TaN (space group P-62m) by GGA-PBEsol -> orientationally averaged unscreened plasma frequency 3.266 eV, unscreened plasma energy in the basal plane 3.262 eV, ω_p ∥ c 3.276 eV, direction-averaged ρλ 34.35 10⁻¹⁶ Ω m², ρλ figure of merit for basal-plane transport 33.38 10⁻¹⁶ Ω m², ρλ along the c-axis 36.47 10⁻¹⁶ Ω m²
NiCuSn2 (space group P-3m1) by GGA-PBE -> V/N 18.4 Å^3/atom
ordered Ga0.5Al0.5N (space group P3m1), -2.4% (0001) biaxial strain by GGA-PBEsol -> calculated bandgap energy 2.88 eV
LiC (space group Immm) by GGA-PBEsol -> lowest optical phonon frequency at Γ (imaginary shown as negative) 290.9 1/cm
ordered K0.25Na0.75Cl (space group Pm-3m) by GGA-PBEsol -> bulk modulus B_0 23 GPa
Y2InN3 (space group P-3m1) by optB88-vdW -> bulk modulus B_0 156 GPa
SnCdSe2 (space group R-3m) by TPSS (remark: doubtful: so small a gap may close between the k-points) -> calculated bandgap energy 0.03 eV
TiWGe (space group R3m) by r2SCAN+rVV10 -> density of states within about 0.2 eV of the Fermi energy 0.847 states/eV per atom, mean magnitude of the group velocity on the Fermi surface 3.279 10⁵ m/s
CaCl2 (space group Fm-3m) by GW (G0W0 from LDA) -> calculated minimum direct band gap 7.731 eV; vs experiment: CaCl2 (Pnnm): band gap = 10.5 eV (single crystal, XPS and quantum yield)
alpha-AgGaO2 (space group R-3m) by LDA (remark: doubtful: it includes the strain energy of another functional's geometry) -> E_form -1.51 eV per atom
tetragonal PtS, -3% (001) biaxial strain by GGA-PBEsol -> v_t (polycrystal) 1.739 km s⁻¹, elastic-constant Debye temperature T_D 225.4 K
Rb2PdC2 (space group P-3m1) by HSE06@PBE -> calculated minimum direct band gap 2.501 eV; vs experiment: smallest direct gap = 2.77 eV (powder, diffuse reflectance)